Measurements on TiRh (phase not stated) find a formation enthalpy of -143 kJ/mol (calorimetry at 1400 K, high-temperature mixing calorimetry). With PBEsol, we obtain for B2 TiRh [Pm-3m] an enthalpy of formation of -0.7 eV/atom.

Calculations on monoclinic ordered MgS$_{0.25}$Se$_{0.75}$ [Pm] with HSE06@PBE yield a calculated band gap of 3.7 eV.

With MACE-MPA-0 (machine-learned potential), we obtain for trigonal ordered Cd$_{0.5}$Zn$_{0.5}$Te [P3m1] (uniaxial [11-20] strain of -1%) a volume per atom of 33 Å³/atom.

With PBE+D3(BJ), we obtain for W3MoS6Se2 [Imm2] (+2% biaxial strain in the (010) plane) a largest S–ligand distance in the first coordination shell of 2.428 Å and a lattice strain Δd/d$_0$ of the (010) planes of -0.664 %.

Experimentally, ZrO2 (phase not stated) has a band gap of 5.8 eV. Calculations on orthorhombic zirconium dioxide [Pnma] with PBE yield a calculated band gap of 4.3 eV.

Calculations on rhombohedral ordered Sn$_{0.5}$Ge$_{0.5}$AlO$_3$ [R3] (-1.2% (0001) biaxial strain) with PBEsol yield a volume per atom of 10 Å³/atom.

Calculations on hexagonal GeTiO$_4$ [P6$_3$mc] with LDA yield a volume per atom of 22 Å³/atom.

Calculations on monoclinic Pb$_3$Ge$_5$ [Pm] with PBE yield an enthalpy of formation of 0.2 eV/atom.

Calculations on MnFe2Pt2Ni7 [Pmmm] with SCAN yield a density of states N(E) averaged over approximately E$_F$ ± 0.4 eV of 0.533 states/eV per atom, a spin polarization ratio near the Fermi energy of -38.92 % and a highest spin magnetic moment among all atomic sites of 3.847 Bohr magnetons.

Calculations on monoclinic ordered ZnSe$_{0.5}$Te$_{0.5}$ [Pm] (-2.25% (001) biaxial strain) with r²SCAN yield an electron band mass of 0.13 m_e.

Experiment gives unstrained MgS (Fm-3m) a highest zone-centre phonon of 240 cm⁻¹ (infrared spectroscopy). Calculations on trigonal magnesium sulphide [P3m1] (+2% (0001) biaxial strain) with r²SCAN (remark: without LO-TO splitting) yield a highest optical phonon frequency at Γ of 414 1/cm.

With RPBE, we obtain for Heusler ZnCo$_2$Ge a density of states N(E) averaged over approximately E$_F$ ± 0.2 eV of 0.646 states/eV per atom, an average Fermi velocity of 2.945 10⁵ m/s and a highest spin magnetic moment among all atomic sites of 0.251 Bohr magnetons.

Calculations on rhombohedral niobium ditelluride [R3m] with vdW-DF-cx yield a density of states N(E) averaged over approximately E$_F$ ± 0.2 eV of 0.896 states/eV per atom, an average Fermi velocity of 2.551 10⁵ m/s, an unscreened plasma energy averaged over polarisation directions of 2.680 eV, an intraband plasma frequency ω$_p$ (E ∥ ab) of 3.233 eV, a free-carrier plasma energy in the c direction of 0.806 eV and a mean ρ$_0$ × λ over crystal directions of 19.46 10⁻¹⁶ Ω m².

Calculations on CuC6 [P6/mmm] with PBEsol yield a density of states N(E) averaged over approximately E$_F$ ± 0.2 eV of 0.260 states/eV per atom.

Calculations on tetragonal ordered ZnS$_{0.5}$Se$_{0.5}$ [P-4m2] (uniaxial [100] strain of -0.5%) with Stillinger-Weber (force field) yield a volume per atom of 21 Å³/atom.

Calculations on cubic TbZn$_2$Ga [Fm-3m] with PBEsol yield a mass density of 8.478 g/cm3, a mean NN distance of 2.838 Å, a length of lattice vector a of 6.554 Å and a mean distance d$_{avg}$ of the 8 nearest atoms from the Zn site of 2.838 Å.

Measurements on La3ReO8 (P21/m) find a volume of 13.90 Å³/atom (diffraction). Calculations on orthorhombic La$_3$ReO$_8$ [Cmcm] with MACE-MPA-0 (machine-learned potential) yield a volume per atom of 14 Å³/atom.

Calculations on monoclinic Ge$_5$Si$_9$ [C2] (-0.8% (001) biaxial strain) with GFN1-xTB (tight binding) (remark: doubtful: the gap is so narrow that the bands may be inverted) yield a directionally averaged hole effective mass (harmonic mean) of 0.251 m_e.

With PBE, we obtain for tetragonal Sr$_2$ZrSi$_2$O$_8$ [P4bm] a volume per atom of 15 Å³/atom.

Calculations on post-perovskite calcium iridate ((001) biaxial strain, ε$_∥$ = +1%, ε$_⊥$ = 0) with RPBE yield a density of states N(E) averaged over approximately E$_F$ ± 0.2 eV of 0.595 states/eV per atom, a spin polarization ratio near the Fermi energy of -9.32 % and a highest spin magnetic moment among all atomic sites of 0.309 Bohr magnetons.

Calculations on orthorhombic ordered NaCrP$_{0.25}$As$_{0.75}$ [Pmm2] with PBEsol yield a density of states N(E) averaged over approximately E$_F$ ± 0.4 eV of 0.512 states/eV per atom, a spin polarization ratio near the Fermi energy of -12.05 % and a highest spin magnetic moment among all atomic sites of 2.057 Bohr magnetons.

Experiment gives ZrNi2 (Fd-3m) a volume of 13.78 Å³/atom (diffraction). Calculations on ZrNi2 [Fd-3m] with vdW-DF-cx yield a volume per atom of 14 Å³/atom.

With MACE-MPA-0 (machine-learned potential), we obtain for orthorhombic Ag$_3$In$_3$Sb$_2$ [Pmm2] a polycrystalline shear modulus in the Voigt-Reuss-Hill approximation of 9.03 GPa, a Young's modulus (Voigt–Reuss–Hill average) of 25.17 GPa, a ν$_H$ of 0.394, a longitudinal sound velocity v$_l$ (polycrystalline) of 2.687 km/s, a transverse sound velocity v$_t$ of the polycrystalline aggregate of 1.126 km/s and a Debye temperature from elastic constants of 127.1 K.

With PET-OMat-S (machine-learned potential), we obtain for orthorhombic InSbPAs [Pmm2] (remark: without LO-TO splitting) a highest optical phonon frequency at Γ of 239 1/cm.

With LDA, we obtain for orthorhombic CsSnBr3 [Pnma] a volume per atom of 34 Å³/atom.

With PBEsol, we obtain for 2H-gallium antimonide ((0001) biaxial strain, ε$_∥$ = +1%, ε$_⊥$ = 0) a mean NN distance of 2.663 Å, a d$_{min}$(Ga–first shell) of 2.663 Å and a largest Ga–ligand distance in the first coordination shell of 2.665 Å.

Calculations on tetragonal Ca$_2$LaNbO$_6$ [P4/mmm] with MACE-MPA-0 (machine-learned potential) (remark: without LO-TO splitting) yield a highest optical phonon frequency at Γ of 733 1/cm.

With PW91, we obtain for orthorhombic SnGa$_2$O$_4$ [Ama2] (+2.25% [001]/[100] shear strain) a calculated band gap of 3.0 eV.

Calculations on orthorhombic Cd$_2$HgS$_3$ [Imm2] (-1.5% (001) biaxial strain) with PBE (remark: without LO-TO splitting) yield a highest optical phonon frequency at Γ of 286 1/cm.

With PET-OMat-S (machine-learned potential), we obtain for orthorhombic GeSc$_2$Se$_2$Te$_2$ [Imm2] a lowest optical phonon frequency at Γ (imaginary shown as negative) of -82.98 1/cm.

With PBE, we obtain for orthorhombic Hf$_5$Nb [Pmm2] (in the Ti$_5$Nb lattice) a density of states N(E) averaged over approximately E$_F$ ± 0.2 eV of 0.896 states/eV per atom.

With HSE06@PBE, we obtain for thortveitite-type indium disilicate (-2% (001) biaxial strain) a calculated band gap of 4.8 eV.